First-principles data

CuSbTe2O8 in Pm, no. 6 was studied in MACE-MPA-0 (machine-learned potential), where its volume equals 16.9 Å³ per atom.
Co2PdPtNi2 in P3m1 was studied in PBEsol, where its volume equals 12.2 Å³ per atom.
Fe3GaB in Pm-3m, no. 221 (spin-paired calculation) was studied in PW91, where its volume equals 11.0 Å³ per atom.
Within PET-OMat-S+D3(BJ) (machine-learned potential), beta-tin nitride in P6_3/m, no. 176 (+1% (11-20) biaxial strain) is found to have a volume of 16.9 Å³ per atom.
Within PBE, K4SnS4 in P-43m, no. 215 (-1.5% (001) biaxial strain) is found to have a volume of 31.0 Å³ per atom.
Sr3VMoO7 in I4mm, no. 107 was studied in MACE-MPA-0 (machine-learned potential), where its volume equals 13.7 Å³ per atom.
CoAg in R-3m, no. 166 was studied in PBE, where its volume equals 14.6 Å³ per atom.
Within MACE-MPA-0 (machine-learned potential), CdMg3S2Se2 in P3m1 (at 8 GPa) is found to have a volume of 22.8 Å³ per atom.
Within RPBE, In5GaN5Sb in P3m1 is found to have a volume of 18.4 Å³ per atom.
19H-SiC in P3m1 (+2.25% biaxial strain in the (11-20) plane) was studied in Tersoff (force field) (remark: doubtful: the cell isn't fully relaxed), where its volume equals 10.2 Å³ per atom. Measurements on unstrained SiC (P3m1) find a volume of 10.34 Å³/atom (diffraction).
Within PBEsol, YGa2 in P6/mmm is found to have a volume of 20.2 Å³ per atom. Measurements on it find a volume of 21.10 Å³/atom (diffraction).
Within PBEsol, MgZnO2 in P-4m2, no. 115 (under an applied pressure of 4 GPa) is found to have a volume of 11.5 Å³ per atom.
TlI-type silver chloride was studied in LDA, where its volume equals 18.6 Å³ per atom. When AgCl (Fm-3m) is measured, the volume is 21.33 Å³/atom (diffraction).
Within LDA, HCdOF in P6_3mc, no. 186 (remark: doubtful: it relaxed to a cell whose proportions differ from the given one's by over 8%) is found to have a volume of 11.1 Å³ per atom.
Within MACE-MPA-0 (machine-learned potential), Cd2SSe in R-3m is found to have a volume of 22.3 Å³ per atom.
CuAu-ordered Ga2AsSb was studied in r2SCAN+D4, where its volume equals 25.4 Å³ per atom.